{"compound": "RuCo2Ni", "space_group": "Cm", "system": "at 16 GPa", "method": "DFT-PBEsol", "lattice constant a [Å]": 8.123, "lattice constant b [Å]": 2.470, "lattice constant c [Å]": 4.248, "density [g/cm³]": 10.99, "mean distance to the nearest neighbour [Å]": 2.423, "shortest distance from Ru to its first shell of neighbours [Å]": 2.444}
{"compound": "tetragonal GeRh₄TiZn₂", "space_group": "P4/mmm", "system": "biaxially strained by +2% in the (001) plane", "method": "DFT (r2SCAN)", "lattice constant a [Å]": 4.294, "lattice constant c [Å]": 5.981, "density [g/cm³]": 9.982, "mean distance to the nearest neighbour [Å]": 2.606, "shortest distance from Ti to its first shell of neighbours [Å]": 2.638, "longest distance from Ti to its first shell of neighbours [Å]": 2.638}
{"compound": "rhombohedral F₆SiSr", "space_group": "R-3", "method": "DFT (r2SCAN)", "lattice constant a [Å]": 5.127, "lattice constant c [Å]": 14.25, "density [g/cm³]": 3.527, "mean distance to the nearest neighbour [Å]": 1.791}
{"compound": "beta-oxygen (O)", "measured": "a = 3.307, c = 11.256 Å (β)", "method": "r2SCAN+D3(BJ)", "remark": "doubtful", "lattice constant a [Å]": 5.346, "lattice constant c [Å]": 4.213}
{"compound": "rhombohedral NY₅", "space_group": "R-3m", "system": "uniaxial strain ∥ [1-100]: -0.75%", "method": "DFT (r2SCAN)", "lattice constant a [Å]": 3.521, "lattice constant c [Å]": 44.77, "density [g/cm³]": 4.728, "mean distance to the nearest neighbour [Å]": 2.973, "shortest distance from Y to its first shell of neighbours [Å]": 2.425, "longest distance from Y to its first shell of neighbours [Å]": 3.782}
{"compound": "orthorhombic BaSi₂", "space_group": "Pnma", "measured": "a = 8.92, b = 6.75, c = 11.57 Å (diffraction, on the paper's own axes), density 3.68 g/cm³ (orthorhombic BaSi2 type)", "method": "DFT (r2SCAN)", "lattice constant a [Å]": 9.048, "lattice constant b [Å]": 6.751, "lattice constant c [Å]": 11.60, "density [g/cm³]": 3.627, "mean distance to the nearest neighbour [Å]": 2.732}
{"compound": "zircon-type O₄ScV", "system": "uniaxial strain ∥ [001]: -3.6%", "measured": "unstrained O4ScV (I41/amd): a = 6.78, c = 6.12 Å (diffraction), density 3.6 g/cm³", "method": "hybrid DFT (HSE06)", "lattice constant a [Å]": 6.867, "lattice constant c [Å]": 5.889, "density [g/cm³]": 3.825, "mean distance to the nearest neighbour [Å]": 1.765, "shortest distance from Sc to its first shell of neighbours [Å]": 2.162, "longest distance from Sc to its first shell of neighbours [Å]": 2.295}
{"compound": "orthorhombic antiperovskite Ca₃OSi", "space_group": "Pnma", "system": "uniaxial strain ∥ [100]: -1.5%", "measured": "Ca3OSi (Pnma): a = 6.666, b = 9.426, c = 6.676 Å (diffraction, on the paper's own axes)", "method": "hybrid DFT (HSE06)", "lattice constant a [Å]": 6.555, "lattice constant b [Å]": 9.440, "lattice constant c [Å]": 6.694, "density [g/cm³]": 2.635, "mean distance to the nearest neighbour [Å]": 2.504, "shortest distance from Si to its first shell of neighbours [Å]": 3.098}